According to DFT-r2SCAN, rock-salt indium phosphide (uniaxial strain ∥ [111]: -2.25%, transverse dimensions constant) has a theoretical bandgap of 0.00 eV. Experimentally, unstrained InP (cubic (-43m), F-43m) has a band gap of 1.35 eV. At the HISS level, the Li-Cu compound LiCu3 [R-3m, rhombohedral] shows a theoretical bandgap of 0.00 eV. According to DFT-r2SCAN, Tl6WO12 [R-3] has a theoretical bandgap of 0.55 eV. At the MN15 level, Cd4Zn4S7Se [P3m1, trigonal] (in the unit cell of Mg4Zn4S7Se) shows a theoretical bandgap of 3.30 eV. According to rev-vdW-DF2, In4NAs2Sb [I-4] has a theoretical bandgap of 0.00 eV. According to DFT-HSE06, the Ti-Cd-Ag compound Ti4CdAg [P4/mmm, tetragonal] has a theoretical bandgap of 0.00 eV. According to DFT-HSE06, Au2ZnGeTe2Se2 [P1, triclinic] has a theoretical bandgap of 1.81 eV. According to DFT-PBEsol, Pb2ZrTiO6 (PZT 50/50) [Pm, monoclinic] has a theoretical bandgap of 2.82 eV. According to HISS, the Ta-Ru compound Ta5Ru [Cmmm, orthorhombic] (uniaxial strain ∥ [100]: +4.5%, transverse dimensions constant) has a theoretical bandgap of 0.00 eV. According to DFT-HSE06, MgCd2Hg2Se5 (magnesium cadmium mercury selenide) [I-4m2, tetragonal] (ε_[110] = -1.2%, uniaxial) has a theoretical bandgap of 0.91 eV. According to M06-SX, BaZnO2 [Cmcm] (-1.5% biaxial strain in the (001) plane) has a theoretical bandgap of 4.37 eV. At the evGW0@r²SCAN level, RbNaMgO2 (rubidium sodium magnesium oxide) [C2/c, monoclinic] ((001) plane strained biaxially by +1.5%) shows a theoretical bandgap of 5.25 eV. According to MS-B86bl, HfPbO4 (hafnium lead oxide) [Cmmm, orthorhombic] (in the unit cell of HfSnO4) has a theoretical bandgap of 1.64 eV. According to HSEsol, Hf3In2Al [P4/mmm] has a theoretical bandgap of 0.00 eV. According to DFT (LDA), Ca2Cu2SbAs [P-6m2, hexagonal] has a theoretical bandgap of 0.00 eV. According to evGW0@r²SCAN, Li2YInSeS3 [Pm, monoclinic] has a theoretical bandgap of 2.21 eV. At the r²SCAN+D3(BJ) level, HfSnPt2Se8 [P2/m] (-1.2% uniaxial strain along [100]) shows a theoretical bandgap of 0.53 eV. According to DFT-HSE06, In2GaAlP3Sb [Cm] (-1% biaxial strain in the (001) plane) has a theoretical bandgap of 0.89 eV. At the DFT-HSE06 level, WZ aluminum arsenide shows a theoretical bandgap of 2.42 eV. Experimentally, AlAs (F-43m) has a band gap of 2.16 eV. At the r²SCAN-L level, the Hf-Zr-Pt-Ga compound HfZrPt2Ga4 [Amm2, orthorhombic] (under 8 GPa pressure) shows a theoretical bandgap of 0.00 eV. According to DFT-PBEsol, M'-yttrium tantalate (biaxially strained by +2% in the (100) plane, cell otherwise fixed) has a theoretical bandgap of 4.04 eV. When YTaO4 (P2/c) is measured, the optical gap is 5.1 eV (at an unstated temperature, from absorption and luminescence, on a powder). At the DFT-HSE06 level, PbSnS2 (lead tin sulfide) [Amm2, orthorhombic] shows a theoretical bandgap of 1.04 eV. In the lab, PbSnS2 (Pnma) shows an optical gap of 1.05 eV. At the B3PW91 level, Be2SeTe [I-42d] shows a theoretical bandgap of 3.39 eV. According to DD-r²SCANH+SOC, Ba3As2O8 [R-3m, rhombohedral] (in the unit cell of Ba3V2O8) has a theoretical bandgap of 7.97 eV.